First-principles data

When AgCuSnSe3 [Cm] (+1.5% uniaxial strain along [100]) is calculated with DFT-LDA (remark: doubtful), the electronic DOS in a window of about ±0.2 eV centered on the Fermi energy is 0.095 states/eV per atom.
We ran DFT-LDA on CuGaO2 [I4mm] (at 16 GPa) (remark: doubtful: the average over energy may be far from the value at the Fermi level itself, and can even change the other way) and found that its electronic DOS in a window of about ±0.2 eV centered on the Fermi energy is 0.234 states/eV per atom.
When TaCu [C2/m] is calculated with DFT (PBEsol), the electronic DOS in a window of about ±0.2 eV centered on the Fermi energy is 0.763 states/eV per atom.
We ran r2SCAN meta-GGA on Sr2RuSnO6 [P4/mmm] (at 8 GPa) (remark: not the ground state) and found that its electronic DOS in a window of about ±0.2 eV centered on the Fermi energy is 0.178 states/eV per atom.
We ran TPSS on FeCo3Si4 [R3] and found that its electronic DOS in a window of about ±0.2 eV centered on the Fermi energy is 0.546 states/eV per atom, its spin polarization near the Fermi level is -66.45 % and its largest atomic spin magnetic moment is 0.461 μ_B.
When Au4AgPdSn2 [R3m] is calculated with DFT (PBEsol), the electronic DOS in a window of about ±0.2 eV centered on the Fermi energy is 0.304 states/eV per atom.
We ran DFT (PBEsol) on BaSrCu2O4 [Amm2] (-0.8% uniaxial strain along [100]) and found that its electronic DOS in a window of about ±0.2 eV centered on the Fermi energy is 0.181 states/eV per atom.
When CoPtCu [P3m1] (+1.6% biaxial strain in the (0001) plane) is calculated with LAK, the electronic DOS in a window of about ±0.2 eV centered on the Fermi energy is 0.669 states/eV per atom, the Fermi velocity averaged over the Fermi surface is 4.529 10⁵ m/s, the spin polarization near the Fermi level is -53.15 % and the largest atomic spin magnetic moment is 2.169 μ_B.
When HfO [Fm-3m] (on the lattice of HfC) is calculated with DFT (PBEsol), the electronic DOS in a window of about ±0.2 eV centered on the Fermi energy is 0.498 states/eV per atom and the Fermi velocity averaged over the Fermi surface is 7.355 10⁵ m/s.
We ran DFT (PBEsol) on TaVS5 [I4mm] (at 4.5 GPa) and found that its electronic DOS in a window of about ±0.2 eV centered on the Fermi energy is 0.520 states/eV per atom.
We ran DFT-LDA on CaV2As2 [P-3m1] (+0.75% biaxial strain in the (0001) plane) and found that its electronic DOS in a window of about ±0.2 eV centered on the Fermi energy is 0.465 states/eV per atom, its E_strain is 1.384 meV per atom and its average in-plane stress (σxx + σyy)/2 (tensile > 0) is 1.530 GPa.
When CoPtMnNi [P4mm] is calculated with SCAN, the electronic DOS in a window of about ±0.2 eV centered on the Fermi energy is 0.640 states/eV per atom, the Fermi velocity averaged over the Fermi surface is 3.762 10⁵ m/s, the spin polarization near the Fermi level is -59.49 % and the largest atomic spin magnetic moment is 3.511 μ_B.
We ran rVV10 on ScNbZr2Cl6 [Amm2] (at 1.5 GPa) and found that its electronic DOS in a window of about ±0.2 eV centered on the Fermi energy is 0.441 states/eV per atom.
When L10 PtZn (-3.6% biaxial strain in the (001) plane) is calculated with MS2, the electronic DOS in a window of about ±0.2 eV centered on the Fermi energy is 0.255 states/eV per atom and the Fermi velocity averaged over the Fermi surface is 11.10 10⁵ m/s.
When Co2Ag2AlP [P3m1] is calculated with DFT (PBE), the electronic DOS in a window of about ±0.2 eV centered on the Fermi energy is 0.701 states/eV per atom.
We ran DFT-LDA on ZrWS4 [P2/m] and found that its electronic DOS in a window of about ±0.2 eV centered on the Fermi energy is 0.534 states/eV per atom.
We ran DFT (PBE) on ZrTiNbN3 [Imm2] (+1.6% biaxial strain in the (001) plane) and found that its electronic DOS in a window of about ±0.2 eV centered on the Fermi energy is 0.423 states/eV per atom, its E_strain is 8.082 meV per atom and its average in-plane stress (σxx + σyy)/2 (tensile > 0) is 7.492 GPa.
We ran DFT-LDA on WMoP2Br2 [P-6m2] and found that its electronic DOS in a window of about ±0.2 eV centered on the Fermi energy is 0.787 states/eV per atom.
We ran DFT (PBEsol) on an isolated sheet of TaTe2 and found that its electronic DOS in a window of about ±0.2 eV centered on the Fermi energy is 0.677 states/eV per atom.
When Ti3Ta2Ru4Cu [P4mm] (+1.6% biaxial strain in the (001) plane) is calculated with DFT (PBE), the electronic DOS in a window of about ±0.2 eV centered on the Fermi energy is 0.488 states/eV per atom.
When β-Co is calculated with DFT (PBE), the electronic DOS in a window of about ±0.2 eV centered on the Fermi energy is 1.174 states/eV per atom, the Fermi velocity averaged over the Fermi surface is 3.743 10⁵ m/s, the spin polarization near the Fermi level is -73.58 %, the Voigt–Reuss–Hill shear modulus is 103.1 GPa, the Young's modulus (Voigt–Reuss–Hill average) is 266.1 GPa and the stiffness matrix element C11 is 295.1 GPa. Measurements on it find a Young's modulus of 199.7 GPa (β (fcc), 298 K) and a C11 of 225 GPa (298 K). Measurements on Co (P63/mmc) find a shear modulus of 79 GPa.
We ran vdW-DF-cx on PtAgCuIn [Pmmm] and found that its electronic DOS in a window of about ±0.2 eV centered on the Fermi energy is 0.374 states/eV per atom and its Fermi velocity averaged over the Fermi surface is 7.947 10⁵ m/s.
We ran DFT-LDA on MoCoSi [F-43m] (on the lattice of HfCoSi) and found that its electronic DOS in a window of about ±0.2 eV centered on the Fermi energy is 1.531 states/eV per atom, its Fermi velocity averaged over the Fermi surface is 1.622 10⁵ m/s and its largest atomic spin magnetic moment is 0.240 μ_B.
When LaScAlN3 [I4mm] (on the lattice of YScAlN3) is calculated with DFT (PBEsol) (remark: doubtful), the electronic DOS in a window of about ±0.2 eV centered on the Fermi energy is 0.063 states/eV per atom.
When Cu6GeGa [Pmm2] is calculated with DFT (PBE), the electronic DOS in a window of about ±0.2 eV centered on the Fermi energy is 0.277 states/eV per atom.
We ran DFT (PBEsol) on K2TaCl6 [Fm-3m] (at 1 GPa) and found that its electronic DOS in a window of about ±0.2 eV centered on the Fermi energy is 0.731 states/eV per atom.
When PdNiGe2 [Pmn21] (+3% uniaxial strain along [001]) is calculated with DFT (PBEsol), the electronic DOS in a window of about ±0.2 eV centered on the Fermi energy is 0.291 states/eV per atom, the E_strain is 3.922 meV per atom and the uniaxial stress (tension positive) is 3.005 GPa.
We ran r2SCAN meta-GGA on AuInSeTe [R3m] (+2.4% uniaxial strain along [0001]) and found that its electronic DOS in a window of about ±0.2 eV centered on the Fermi energy is 0.176 states/eV per atom and its Fermi velocity averaged over the Fermi surface is 4.418 10⁵ m/s.
We ran DFT-LDA on Sn5C4Ge [R3m] (-0.75% biaxial strain in the (0001) plane) and found that its electronic DOS in a window of about ±0.2 eV centered on the Fermi energy is 0.206 states/eV per atom.
We ran DFT (PBE) on NaRhO2 [R-3m] (remark: doubtful) and found that its electronic DOS in a window of about ±0.2 eV centered on the Fermi energy is 0.203 states/eV per atom.
We ran DFT (PBE) on hcp Pd [P63/mmc] (+6.75% shear strain between [1-100] and [0001]) and found that its electronic DOS in a window of about ±0.2 eV centered on the Fermi energy is 2.415 states/eV per atom, its Fermi velocity averaged over the Fermi surface is 2.142 10⁵ m/s, its E_strain is 5.955 meV per atom and its σ_shear is 1.846 GPa.
We ran DFT (PBEsol) on Ge5C3 [Pmm2] and found that its electronic DOS in a window of about ±0.2 eV centered on the Fermi energy is 0.110 states/eV per atom.